Calculated properties

[MS2] HfMn6Sn6 in P6/mmm, No. 191, AFM, alternating (10-11) planes: computed band gap = 0.0 eV
[PBE] Fe2As in P4/nmm, No. 129, NM calculation: computed band gap = 0.0 eV; vs observed: Fe2As (P4/nmm): band gap 0 eV (metallic, no gap)
[optB88-vdW] Fe2AsBr in P-6m2, No. 187, FM state: computed band gap = 0.0 eV
[HSE06@PBE] Be3ZnO4 in Amm2, No. 38: computed band gap = 5.5 eV